Calculated properties

RbPb2I5 (space group I4/mcm), Se at the I position (4-fold site), 10% Se
functional: r2SCAN meta-GGA
total spin moment ms of the cell: 1 μB
maximum local spin moment: 0.483 μB

GeSn2S3Se3 (space group Cm), free-standing 2D crystal, 1 layer
functional: PBE0@PBE
theoretical lowest direct band-gap energy E_dir: 1.999 eV

cristobalite-type germanium oxide (space group P41212)
functional: DFT (PBEsol)
lattice parameter a: 4.981 Å
unit-cell parameter c: 7.185 Å
density ρ: 3.899 g/cc
mean distance to the closest neighbouring atom: 1.753 Å
minimum interatomic distance: 1.753 Å
experiment: a = 4.99, c = 7.06 Å (α-cristobalite type); GeO2 (tetragonal, P42/mnm): density 6.239 g/cm³ (298 K)

ordered Mg0.5Zn0.5O (space group P3m1), Ni at the Zn position, 1 in 9
functional: DFT (PBEsol)
total spin moment ms of the cell: 2.018 μB
maximum local spin moment: 1.522 μB

InSn(10-10) slab (space group P63/mmc), 12.0 Å film
functional: r2SCAN meta-GGA
work function Φ: 4.1 eV

InAlO3 (space group R3c), neutral interstitial F, 40-atom cell
functional: DFT (PBE)
largest displacement magnitude among host-lattice atoms: 0.274 Å

GeSiCSn (space group P3m1), Sb substituting for Sn, 1 in 9
functional: DFT (PBEsol)
substitutional energy: 1.2 eV

SnHfSi2O8 (space group P-1)
functional: DFT (PBEsol)
effective mass of electrons: 0.38 m₀

bcc elemental iron(001) slab, 14.2 Å film
functional: DFT (PBEsol)
work function Φ: 4.0 eV
experiment: work function 4.67 eV ((001) face)

3R-gallium(II) selenide, neutral Ga-on-Se antisite defect (site 1 of 2), 28-atom cell
functional: PBE+D3(BJ)
total spin moment ms of the cell: 1 μB
maximum local spin moment: 0.111 μB

Si2CGe (space group P-4m2), neutral C vacancy, 32-atom cell
functional: GFN1-xTB (tight binding)
density of states N(E) averaged over approximately EF ± 0.4 eV: 0.271 states/eV per atom

MoWTe4 (space group C2/m)
functional: rev-vdW-DF2
mean interlayer spacing ⟨d⟩: 7.040 Å

SnSi3C2Ge2 (space group Pm)
functional: DFT-LDA
density of states N(E) averaged over approximately EF ± 0.4 eV: 0.067 states/eV per atom

Ti3CN2 (space group P-3m1), S at the N position, 1 in 8
functional: DFT-LDA
density of states N(E) averaged over approximately EF ± 0.4 eV: 0.385 states/eV per atom

KFe2S3 (space group Cmcm), Cl substituting for S (4-fold site), 1 in 12
functional: DFT (PBEsol)
remark: doubtful
density of states N(E) averaged over approximately EF ± 0.4 eV: 0.469 states/eV per atom
spin polarisation near the Fermi level: 16.63 %
total spin moment ms of the cell: 5.016 μB
maximum local spin moment: 2.172 μB

orthorhombic platinum monosilicide
functional: DFT (PBE)
lattice parameter a: 5.648 Å
cell parameter along the b axis: 3.639 Å
unit-cell parameter c: 5.982 Å
experiment: a = 5.595, b = 3.603, c = 5.932 Å (diffraction, on the paper's own axes)

HfVO4 (space group Pc)
functional: WC
density of states N(E) averaged over approximately EF ± 0.4 eV: 0.357 states/eV per atom
spin polarisation near the Fermi level: 99.00 %
maximum local spin moment: 0.992 μB

2H-molybdenum(IV) telluride, free-standing 2D crystal, 3 layers
functional: r²SCAN+rVV10
CBM depth below vacuum: 4.0 eV
experiment: MoTe2 (P63/mmc): electron affinity 4.14 eV (film, 5.6 nm, UPS valence edge combined with the Tauc gap)

Cd3SSeTe (space group P3m1), neutral Te vacancy, 24-atom cell
functional: DFT (PBEsol)
average outward breathing displacement of the defect's nearest neighbours: -0.348 Å
largest displacement magnitude among host-lattice atoms: 0.644 Å

In4GaP3Sb2 (space group R3m)
functional: DFT (PBEsol)
E_form: -0.1 eV/atom

PdNiSi2 (space group P21/m)
functional: DFT (PBE)
V/N: 14 A^3/atom

ordered InP0.2As0.8(11-20) slab (space group R3m), 4.3 Å film
functional: DFT (PBE)
surface energy per unit area: 0.4 J m⁻²

ordered W0.5Mo0.5O3 (space group P4cc), neutral O vacancy (next to 1 W), 32-atom cell, from the pure elements
functional: DFT (PBEsol)
energy of formation: 2.8 eV

Mg2AlNbO6 (space group R3), neutral Al vacancy, 40-atom cell, from the pure elements
functional: MACE-MPA-0+D3(BJ) (machine-learned potential)
energy of formation: 11.0 eV

TaNbVC3 (space group P-6)
functional: DFT (PBE)
density of states N(E) averaged over approximately EF ± 0.4 eV: 0.504 states/eV per atom

AgAu4CuSn6 (space group R3)
functional: PET-OMAD-S (machine-learned potential)
Debye temperature from elastic constants: 177.2 K

Hf2TiSnS8 (space group Cm), free-standing 2D crystal, 2 layers
functional: PBE+D3(BJ)
remark: doubtful
CBM depth below vacuum: 5.7 eV

TiNiCu (space group I4mm)
functional: DFT (PBE)
density of states N(E) averaged over approximately EF ± 0.2 eV: 0.488 states/eV per atom
mean Fermi speed: 3.480 10⁵ m/s

NiPdGeSi (space group Pm)
functional: DFT (PBEsol)
density ρ: 7.932 g/cc
mean distance to the closest neighbouring atom: 2.370 Å
lattice parameter a: 5.446 Å
cell parameter along the b axis: 3.454 Å
unit-cell parameter c: 5.917 Å
lattice angle β of the conventional cell: 90.30 degrees

BaZrO3 (BZO) (space group I4/mcm), N at the O position (6-fold site), 16.7% N
functional: DFT-LDA
total spin moment ms of the cell: 1 μB
maximum local spin moment: 0.275 μB

Cd4ZnTe5 (space group P1)
functional: B3LYP
theoretical energy band gap: 1.9 eV
experiment: Cd4ZnTe5 (alloy, F-43m): band gap 1.57 eV (300 K, optical transmission cut-on)

InGaPAs(11-20) slab (space group P3m1), 8.1 Å film
functional: r2SCAN meta-GGA
valence band maximum below the vacuum level: 5.5 eV